Simulation summary

WC predicts that BiTaO4 [Cmc21] has a theoretical energy band gap of 2.70 eV. As measured, BiTaO4 (phase not stated) has a band gap of 2.7 eV.

TM predicts that AuGaSTe [No. 160] (same cell size and shape as InGaSTe) has a density of states within about 0.2 eV of the Fermi energy of 0.484 states/eV per atom and an average Fermi velocity of 4.483 10⁵ m/s.

SCAN+rVV10 predicts that CrFe2Ni5 [No. 139] (under biaxial strain of -3% in the (001) plane, other dimensions fixed) has a magnetization M of 1.26 μB per atom.

r2SCAN+D3(BJ)-ATM gives C18H8N4Te2 [No. 12] a formation energy from the elements of 0.13 eV/atom.

LDA gives CrAsSe4 [C2/m] (spins parallel) a V/N of 20.5 Å3/atom.

SevenNet-l3i5 (machine-learned potential) gives δ-K3AlF6 ((001) biaxial strain, ε = +2%) an energy relative to the unstrained structure of 3.553 meV per atom and a ⟨σ∥⟩ (tension positive) of 1.638 GPa.

GGA-PBEsol gives TeSe3O [No. 1] (uniaxial strain ∥ [010]: +4.5%) (remark: doubtful) a harmonic mean of the directional hole effective masses of 0.724 mₑ.

HSE predicts that Nb6WSi [Pm-3] (on the lattice of V6WSi) has a B0 of 476 GPa.

MACE-MPA-0 (machine-learned potential) predicts that BaLaPt4 [No. 216] has a formation energy from the elements of -0.89 eV/atom.

r²SCAN predicts that BaMg2LaFe [P4/mmm] has a formation energy from the elements of 0.20 eV/atom.

M06-SX gives Ba4SbTe2I [No. 139] a theoretical smallest direct gap of 1.278 eV.

r2SCAN+D3(BJ) gives C8H12 [C2/c] (at 6 GPa) a V/N of 6.3 Å3/atom. Experimentally, C8H12 (C2/c) at ambient pressure has a volume of 8.51 Å³/atom (103 K, diffraction).

TASK gives PbHfSiO5 [No. 15] (same cell size and shape as CaHfSiO5) a harmonic mean of the directional hole effective masses of 1.101 mₑ.

PET-MAD-S 1.6 (machine-learned potential) predicts that Mg2Cd3SeTe4 [No. 8] has a formation energy from the elements of -0.83 eV/atom.

GGA-PBEsol predicts that Li2CdGeSe3Te [Cm] has a theoretical energy band gap of 0.98 eV.

r²SCAN gives Ni3N [P6322] (+3% biaxial strain in the (10-10) plane) a unit-cell parameter c of 4.369 Å, a mass density of 7.987 g/cc, a mean NN distance of 1.868 Å, a minimum distance from Ni to its nearest neighbors of 1.868 Å, a longest Ni–neighbour distance in the first coordination sphere of 1.895 Å and a relative change in the (10-10) interplanar spacing of -2.972 %. When Ni3N (hexagonal, P6322) is measured, a = 4.62, c = 4.3 Å (recovered from 20 GPa and 2000 K, electron diffraction). When unstrained Ni3N (hexagonal, P6322) is measured, the density is 7.66 g/cm³.

LDA+U gives Sr2UP2O10 [No. 12] a theoretical energy band gap of 3.27 eV.

HSE gives MgTiCl6 [No. 143] a mass density of 2.362 g/cc, a mean NN distance of 2.316 Å, an a of 6.309 Å and a unit-cell parameter c of 17.43 Å.

r²SCAN gives V5Ir [No. 65] ((100) biaxial strain, ε = +1.5%) a density of states within about 0.2 eV of the Fermi energy of 0.800 states/eV per atom and a ⟨σ∥⟩ (tension positive) of 4.033 GPa.

LDA gives SrTa2O6 [No. 123] ((001) biaxial strain, ε = +2%) (remark: doubtful) an average electron effective mass of 0.40 mₑ.

LDA predicts that Sr5CaO6 [C2/m] has a harmonic mean of the directional hole effective masses of 0.802 mₑ.

SevenNet-l3i5 (machine-learned potential) gives Ba3SrMg4 [No. 123] (uniaxial strain ∥ [001]: +1.5%) an energy relative to the unstrained structure of 0.268 meV per atom and a tension-positive uniaxial stress of 0.137 GPa.

HSE12s+SOC gives Hf2Co2SiGe3 [No. 38] a density of states within about 0.2 eV of the Fermi energy of 0.319 states/eV per atom.

GGA-PBEsol predicts that MnCoIn [No. 107] has a magnetization M of 1.63 μB per atom.

MEAM (force field) gives TiNi7 [P-6m2] a V/N of 11.5 Å3/atom.

GGA-PBEsol gives YCdAl4 [F-43m] a formation energy from the elements of -0.16 eV/atom.

vdW-DF-C09 gives InBiSb2S3Te3 [No. 8] (100% unlike-species pairs, Cm ordering) (remark: doubtful: it includes the strain energy of another functional's geometry) a formation energy from the elements of -0.32 eV/atom.

HSE predicts that SrPtPb [No. 194] (remark: doubtful: it includes the strain energy of another functional's geometry) has a formation energy from the elements of -0.70 eV/atom.

r²SCAN predicts that Ga3In3P2Sb4 [No. 8] has a V/N of 28.7 Å3/atom.

PBEsol+D3(BJ) predicts that Ga2Al2PAs3 [No. 156] (uniaxial strain ∥ [0001]: +2%) has an average electron effective mass of 0.31 mₑ.

GGA-PBEsol predicts that InSb [No. 63] (pressurized to 2 GPa) has a density of states within about 0.4 eV of the Fermi energy of 0.387 states/eV per atom.

r²SCAN predicts that TiW2CrN4 [P-6m2] has a mass density of 11.12 g/cc and a mean NN distance of 2.141 Å.